Calculated properties

When Al3 As2 B1 N1 P1 in No. 8 is calculated with GGA-PBEsol (remark: doubtful: it relaxed to a cell whose proportions differ from the given one's by over 8%), the volume is 16.5 A^3/atom.

We ran PET-OMAD-S (machine-learned potential) on Mg1 Sc2 Zn1 in No. 225 and found that its volume is 20.0 A^3/atom.

When RbTlIn2Cl4 in P2/m is calculated with PET-MAD-S 1.6 (machine-learned potential), the volume is 33.5 A^3/atom.

We ran GGA-PBEsol on TiNi4 in I4/m and found that its volume is 11.2 A^3/atom.

We ran SCAN on Ca5Bi2O2 in P4/mmm and found that its volume is 23.9 A^3/atom.

When Co1 Ni1 Si2 Zr2 in No. 26 is calculated with PET-OMat-S (machine-learned potential), the volume is 14.9 A^3/atom.

When Ni4 W1 in No. 12 is calculated with PET-OMat-S (machine-learned potential) (remark: doubtful), the volume is 12.2 A^3/atom. In the lab, Ni4 W1 (I4/m) shows a volume of 11.67 Å³/atom (diffraction).

We ran rigid-ion Morse (force field) on Ge2 O8 Si1 Ti1 in No. 47 and found that its volume is 9.4 A^3/atom.

We ran GGA-PBEsol on Ag1 Se1 Y2 in No. 63 and found that its volume is 23.6 A^3/atom.

We ran HSE on Co2 Ge2 V1 in No. 139 (remark: doubtful: the cells may be in different spin or electronic states, so their differences needn't come from the stated change) and found that its volume is 13.9 A^3/atom.

When Co2 Ni1 W1 in No. 119 is calculated with EAM (force field), the volume is 12.1 A^3/atom.

We ran LDA on Ru1 Ta2 in No. 69 and found that its volume is 15.8 A^3/atom.

We ran GGA-PBEsol on Ag2 Ge1 S1 Se2 in No. 36 and found that its volume is 23.6 A^3/atom.

When Ge1 S4 Se4 Sn3 in No. 16 is calculated with PET-MAD-S 1.6+D3(BJ) (machine-learned potential), the volume is 30.0 A^3/atom.

We ran Stillinger-Weber (force field) on Cd8 Hg2 S1 Se6 Te3 in No. 6 and found that its volume is 29.3 A^3/atom.

When Ir1 Nb4 Ru5 in No. 2 is calculated with PET-OMAD-S (machine-learned potential), the volume is 15.2 A^3/atom.

When Al1 Au2 Ga1 Ge2 Se8 in No. 5 is calculated with PET-MAD-S 1.6 (machine-learned potential), the volume is 24.9 A^3/atom.

We ran PET-OMat-S (machine-learned potential) on Al4 Ni3 Rh1 in No. 123 and found that its volume is 12.4 A^3/atom.

We ran MACE-MPA-0 (machine-learned potential) on Co1 Ni1 Zn1 Zr1 in No. 216 and found that its volume is 14.1 A^3/atom.

We ran r²SCAN on Ag6 Ca1 La2 in No. 191 and found that its volume is 24.3 A^3/atom.

When Mg1 Pt2 Si2 Sr1 in No. 164 is calculated with GGA-PBEsol, the volume is 18.9 A^3/atom.

When Ni1 Zn5 in No. 38 is calculated with r²SCAN, the volume is 13.0 A^3/atom.

When Hf1 Pd4 Pt2 Zr1 in No. 123 is calculated with PET-OMAD-S (machine-learned potential), the volume is 15.6 A^3/atom.

We ran rev-vdW-DF2 on Ga3 In1 S4 in No. 8 and found that its volume is 22.8 A^3/atom.